Simulation summary

[HSEsol] PbCs₂F₆ [P3̄1m, no. 162]: formation energy = -2.47 eV/atom
[hybrid DFT (HSE06)] PbAg₄Ba₂S₅ [R3̄m, no. 166]: formation energy = -0.93 eV/atom
[DFT (r2SCAN)] CoSbS [P213], no spin: formation energy = -0.35 eV/atom
[DFT (PBEsol)] BaCoSiO4 [Cc]: formation energy = -2.32 eV/atom
[DFT (r2SCAN)] Fe₂CaSe₄ [P4/nbm, no. 125]: formation energy = -0.90 eV/atom
[DFT (r2SCAN)] BaFeSiH6 [P-6m2]: formation energy = -0.07 eV/atom
[hybrid DFT (HSE06)] CuRbSe [P6₃/mmc, no. 194]: formation energy = -0.81 eV/atom
[r²SCAN+rVV10] Cs3NiO4 [I-42m]: formation energy = -1.16 eV/atom
[DFT (r2SCAN)] Ni₈H [Fm3̄m, no. 225]: formation energy = 0.03 eV/atom
[DFT (r2SCAN)] Rb2K2Lu4Nb2O13 [C2/c]: formation energy = -3.04 eV/atom
[r²SCAN+U] MnO [P63/m]: formation energy = -1.87 eV/atom [experiment: MnO (Fm-3m): formation enthalpy -385.2 kJ/mol (powder, tabulated thermochemical value)]
[DFT (r2SCAN)] HoK₃S₃ [C2/m, no. 12]: formation energy = -1.70 eV/atom
[DFT (PBE)] Os₂LaSi₂ [I4/mmm, no. 139]: formation energy = -0.68 eV/atom
[DFT (r2SCAN)] Rh₆Sc₅Si₆ [Im3̄m, no. 229]: formation energy = -1.03 eV/atom
[r²SCAN+D4] MoSbTe₂ [P3̄m1, no. 164]: formation energy = -0.14 eV/atom
[DFT (r2SCAN)] TaScYb₂O₆ [Fm3̄m, no. 225]: formation energy = -3.31 eV/atom
[DFT (PBE)] Li4CuB4 [P-3m1]: formation energy = -0.10 eV/atom
[DFT (r2SCAN)] Yb₃SbN [Pm3̄m, no. 221]: formation energy = -1.32 eV/atom
[r²SCAN+rVV10] La₂C₆Sb [P3̄m1, no. 164]: formation energy = -0.45 eV/atom
[DFT (r2SCAN)] ZrBa₂GeO₆ [Fm3̄m, no. 225]: formation energy = -3.02 eV/atom
[HSEsol] Ag₂SrSe₂ [I4/mmm, no. 139]: formation energy = -0.95 eV/atom
[r²SCAN+rVV10] MgCu₃Br₅ [Cm, no. 8]: formation energy = -0.70 eV/atom
[r²SCAN+rVV10] gold(III) oxide chloride [R3̄, no. 148]: formation energy = -0.32 eV/atom
[DFT (PBE)] zircon-type CrTmO₄: formation energy = -2.65 eV/atom
[r²SCAN+U] VAsO₄ [I4₁md, no. 109]: formation energy = -1.90 eV/atom
[DFT (r2SCAN)] SrNaSb [P4/nmm, no. 129]: formation energy = -1.01 eV/atom
[HSEsol] Ba2Ge5S12 [P1]: formation energy = -0.82 eV/atom
[DFT (r2SCAN)] AlVFe₂ [I4/mmm, no. 139], nonmagnetic calculation: formation energy = -0.21 eV/atom
[DFT (r2SCAN)] Ga₄Cu₃LaO₁₂ [C2/m, no. 12]: formation energy = -1.72 eV/atom
[DFT (r2SCAN)] Rh₆SrAs₄ [I4mm, no. 107]: formation energy = -0.48 eV/atom
[DFT (r2SCAN)] YBeC [P4/nmm]: formation energy = -0.34 eV/atom
[r²SCAN+rVV10] SrK₄As₂ [R3̄m, no. 166]: formation energy = -0.49 eV/atom